Computed values

When Sc5SeS4 (space group R-3m) is calculated with PBEsol, the atomic volume is 18 Å3/atom.

We ran LDA on C7H6N4Se (space group P-1) (remark: doubtful) and found that its electron band mass is 4.89 m_0.

We ran r2SCAN on InCuTiCl6 (space group P312) (-0.75% biaxial strain in the (0001) plane) and found that its theoretical direct gap E_g,dir is 0.452 eV.

When CdGeS2 (space group P4/mmm) is calculated with PBEsol, the bulk modulus B is 79 GPa.

When PtCuF4 (space group C2/m) (on the lattice of PtAgF4) is calculated with PBEsol (remark: doubtful), the near-Fermi-level density of states (DOS, window half-width ≈ 0.2 eV) is 0.931 states/eV per atom.

When L12 Pd3Sn is calculated with AK13, the R at 589 nm is 67.60 %, the n(589 nm) is 2.796, the k at 589 nm is 4.484, the n(193 nm) is 1.349 and the k at 193 nm is 1.623.

We ran PET-OMat-S (machine-learned potential) on Sc3FeN (space group Pm-3m) and found that its lowest optical phonon frequency at Γ (imaginary shown as negative) is -55.85 1/cm.

We ran LDA on CrIn2Se2S2 (space group Imma) (spins alternating (110) planes) and found that its magnetic moment per atom is 0.0 μ_B/atom.

We ran HSE06 on TiNb2 (space group Cmcm) (-2% biaxial strain in the (100) plane) and found that its atomic volume is 17 Å3/atom.

We ran rev-vdW-DF2 on ZrTeS4 (space group P2/m) and found that its atomic volume is 24 Å3/atom.

When NiCu (space group C2) is calculated with PBEsol, the formation energy is 0.0 eV per atom.

We ran DD-r2SCANH on Ca2BiNbO6 (space group C2/m) and found that its theoretical band gap E_g is 3.3 eV.

We ran HSE06 on TaRh3Co3Al (space group Amm2) and found that its theoretical band gap E_g is 0.0 eV.

We ran MVS on Sc4CoCu3 (space group Pmm2) and found that its near-Fermi-level density of states (DOS, window half-width ≈ 0.2 eV) is 0.711 states/eV per atom.

We ran HSE06 on silver thioaluminate (AgAlS2) (space group P3m1) (-0.5% uniaxial strain along [11-20]) and found that its cell length a is 3.517 Å, its unit-cell parameter c is 6.859 Å, its ρ_calc is 4.511 g cm⁻³, its mean NN distance is 2.408 Å, its shortest center-to-vertex distance in the S coordination polyhedron is 2.372 Å and its largest S–ligand distance in the first coordination shell is 2.720 Å. When unstrained AgAlS2 (chalcopyrite, I-42d) is measured, the density is 3.94 g/cm³. When unstrained AgAlS2 (P3m1) is measured, a = 3.5, c = 6.84 Å (diffraction).

We ran r2SCAN on Ag2CuAl4 (space group R3m) and found that its theoretical band gap E_g is 0.0 eV.

We ran OFR2 on tetragonal rutile vanadium(IV) oxide (+2.4% uniaxial strain along [110]) and found that its theoretical band gap E_g is 0.0 eV. Measurements on unstrained VO2 (P21/c) find a band gap of 0.7 eV (300 K).

When Pd2Sn3 (space group P63/mmc) (-4.5% biaxial strain in the (10-10) plane, other dimensions held) is calculated with PBEsol, the theoretical band gap E_g is 0.0 eV.

We ran HSE06+D3 on CAl4Cl6O (space group R3m) (at 2 GPa) and found that its atomic volume is 24 Å3/atom.

When Na4C4P3N (space group Amm2) is calculated with HSE06, the ρ_calc is 1.539 g cm⁻³, the mean NN distance is 1.838 Å, the cell length a is 4.143 Å, the unit cell dimension b is 11.08 Å and the unit-cell parameter c is 11.61 Å.

When Bi3AsS2Te4 (space group R3m) (on the lattice of Bi3SbS2Te4) is calculated with HSE06+D3(BJ), the theoretical direct gap E_g,dir is 0.655 eV.

When TiFe4In (space group F-43m) is calculated with AM05 (remark: doubtful), the magnetic moment per atom is 1.1 μ_B/atom.

We ran rev-vdW-DF2 on Pt2Te3 (space group R-3m) and found that its theoretical band gap E_g is 0.0 eV.

When PSiF7 (space group P-1) is calculated with evGW0@PBEsol, the theoretical direct gap E_g,dir is 7.701 eV.

When LaGdNi4Ga2 (space group P-6m2) (at 12 GPa) is calculated with PBEsol, the cell length a is 4.041 Å, the unit-cell parameter c is 8.584 Å, the ρ_calc is 9.170 g cm⁻³, the mean NN distance is 2.474 Å, the shortest center-to-vertex distance in the Gd coordination polyhedron is 2.647 Å and the largest Gd–ligand distance in the first coordination shell is 3.097 Å.

When Rb2LiCrH6 (space group P-3m1) is calculated with MS2, the theoretical band gap E_g is 3.4 eV.

We ran PET-MAD-S 1.6 (machine-learned potential) on NaAgCrO4 (space group I-4) and found that its atomic volume is 17 Å3/atom.

When Li2CAs2 (space group I4/mmm) is calculated with PBEsol, the lowest optical phonon frequency at Γ (imaginary shown as negative) is 40.41 1/cm.

We ran Stillinger-Weber (force field) on wurtzite mercury(II) sulfide and found that its G_VRH is 24.23 GPa, its VRH Young's modulus is 65.04 GPa, its stiffness matrix element C11 is 102.8 GPa, its stiffness matrix element C12 is 54.02 GPa, its stiffness matrix element C13 is 49.01 GPa and its stiffness matrix element C33 is 107.7 GPa.

We ran r2SCAN on LuMn6Se8 (space group Fm-3m) (+2% uniaxial strain along [111]) (remark: not the ground state) and found that its near-Fermi-level density of states (DOS, window half-width ≈ 0.4 eV) is 0.230 states/eV per atom, its DOS spin polarization near E_F is 39.24 %, its maximum spin magnetic moment on a single atom is 4.479 μ_B, its strain energy is 0.744 meV/atom and its longitudinal stress in uniaxial tension (+) or compression (−) is 0.398 GPa.

We ran PBEsol on La3Fe2O7 (space group I4/mmm) and found that its magnetic moment per atom is 0.4 μ_B/atom.

We ran HSE06+D3 on CaAu2GeS2Se2 (space group C2) (-2.4% biaxial strain in the (100) plane) and found that its electron band mass is 0.29 m_0.